crystal & symmetry & system & functional & remark & result & measured \\
\hline
triclinic MgBeGe₂AsP₃ & P1 & - & DFT-r2SCAN & - & cell volume per atom 20.3 Å³/atom & - \\
antiperovskite Ni₃InN & - & - & PBEsol+SOC & - & D(E) averaged from about 0.2 eV below to about 0.2 eV above EF 0.394 states/eV per atom & - \\
CuInGa4S8 & P-42m & - & DFT-HSE06 & - & calculated bandgap 2.00 eV & - \\
orthorhombic Ti₄Si₃Pt & Cmmm & - & optB88-vdW & - & D(E) averaged from about 0.2 eV below to about 0.2 eV above EF 0.642 states/eV per atom & - \\
monoclinic nickel tungstate & - & -2% isotropic strain within the (001) plane & DFT-PBEsol & not the ground state & maximum site-projected spin moment 1.506 μB; E(ε) − E(0) 7.994 meV/atom; average in-plane normal stress (+ tensile, − compressive) -6.301 GPa & NiWO4 (P2/c): ordered moment = 2.25 μB (for Ni, by neutron diffraction, on a single crystal) \\
orthorhombic HfPd₅ & Cmmm & same cell size and shape as TiPd₅ & DFT-r2SCAN & - & D(E) averaged from about 0.2 eV below to about 0.2 eV above EF 0.343 states/eV per atom & - \\
MgCd3Zn2Se6 & P1 & - & DFT-r2SCAN & - & cell volume per atom 26.2 Å³/atom & - \\
tetragonal ordered In₀.₅Ga₀.₅Sb & P4̄m2 & [110]–[001] shear strain: +1.8% & DFT-PBEsol & - & minimum optical phonon frequency ω_min at the Γ point (imaginary modes negative) 34.27 1/cm & - \\
trigonal Rb₃BrI₂ & P3̄m1 & - & DFT-HSE06 & - & calculated bandgap 4.76 eV & - \\
rhombohedral NbTa₂C₂ & R3̄m & - & HISS & - & D(E) averaged from about 0.2 eV below to about 0.2 eV above EF 0.220 states/eV per atom & - \\
monoclinic Nb₉Fe₂Ru & C2/m & - & BEEF-vdW & - & D(E) averaged from about 0.4 eV below to about 0.4 eV above EF 0.848 states/eV per atom; alloy formation enthalpy from the P4/mmm parent compounds Nb₃Ru and Nb₃Fe 4.585 meV/atom & - \\
trigonal HfMo₂SiC₄ & P3m1 & - & SevenNet-l3i5 (machine-learned potential) & doubtful: it relaxed to a cell whose proportions differ from the given one's by over 8% & C44 15.19 GPa; Poisson's ratio (Hill) 0.422; polycrystalline longitudinal sound velocity 5.891 km/s; transverse sound velocity vt of the polycrystalline aggregate 2.168 km/s; elastic-constant Debye temperature TD 310.8 K & - \\
triclinic Be₂SnPbPAs₃ & P1 & - & DFT-HSE06 & - & alloy formation enthalpy from the C2 parent compounds Be₂Sn₂PAs₃ and Be₂Pb₂PAs₃ 1.251 meV/atom & - \\
tetragonal Mg₃Pt₂Au & P4/mmm & - & PET-OMAD-S (machine-learned potential) & - & minimum optical phonon frequency ω_min at the Γ point (imaginary modes negative) 60.79 1/cm & - \\
delafossite ScCuO₂ & R3̄m & uniaxial strain ∥ [11̄00]: -2.4%, transverse dimensions constant & SevenNet-0 (machine-learned potential) & - & E(ε) − E(0) 4.347 meV/atom; σ (uniaxial, tension positive) -4.569 GPa & - \\
orthorhombic NbMo₂C & Cmcm & - & DFT-PBEsol & without LO-TO splitting & top zone-centre optical mode 516 1/cm & - \\
tetragonal CrFe₂Pd₂ & I4/mmm & at 1.5 GPa & DFT (LDA) & doubtful: the result may owe much to the strain of another method's geometry & magnetic moment 0.72 μ_B/atom & - \\
cubic Na₄Br₃F & Pm3̄m & - & PBEsol+D3(BJ) & - & highest phonon frequency at q = 0 for the cell used in the calculation 222.1 1/cm; mh* (harmonic average over directions) 1.248 m₀; shear modulus (VRH average) 15.91 GPa; isotropic Young's modulus in the Voigt–Reuss–Hill (VRH) scheme 40.14 GPa; Poisson's ratio (Hill) 0.261; polycrystalline longitudinal sound velocity 3.880 km/s & - \\
CoNiFe & Imm2 & - & MACE-MPA-0 (machine-learned potential) & - & cell volume per atom 11.3 Å³/atom & - \\
tetragonal Y₂ScInN₄ & P4/mmm & -1.5% biaxial strain in (001), no Poisson relaxation & BEEF-vdW & without LO-TO splitting & top zone-centre optical mode 480 1/cm & - \\
hexagonal Ti₂AlN & P6₃/mmc & +1% isotropic strain within the (0001) plane & DFT-PBEsol & - & calculated bandgap 0.00 eV & unstrained Ti2AlN (MAX phase, P63/mmc): band gap = 0 eV (a metal, no gap) \\
cubic TiIrCoAl & F4̄3m & - & DFT-HSE06 & - & cell volume per atom 13.5 Å³/atom & - \\
tetragonal AgPt₂Ga & I4/mmm & - & DFT-r2SCAN & - & D(E) averaged from about 0.2 eV below to about 0.2 eV above EF 0.244 states/eV per atom; mean carrier speed at the Fermi energy 10.33 10⁵ m/s; direction-averaged ωp 7.075 eV; in-plane Drude plasma frequency 6.306 eV; intraband plasma energy for polarisation parallel to the c axis 8.404 eV; bulk resistivity × MFP, directional mean 11.09 10⁻¹⁶ Ω m² & - \\
tetragonal BaCu₂Te₂ & I4/mmm & - & DFT-PBEsol & - & E_form -0.69 eV atom⁻¹ & - \\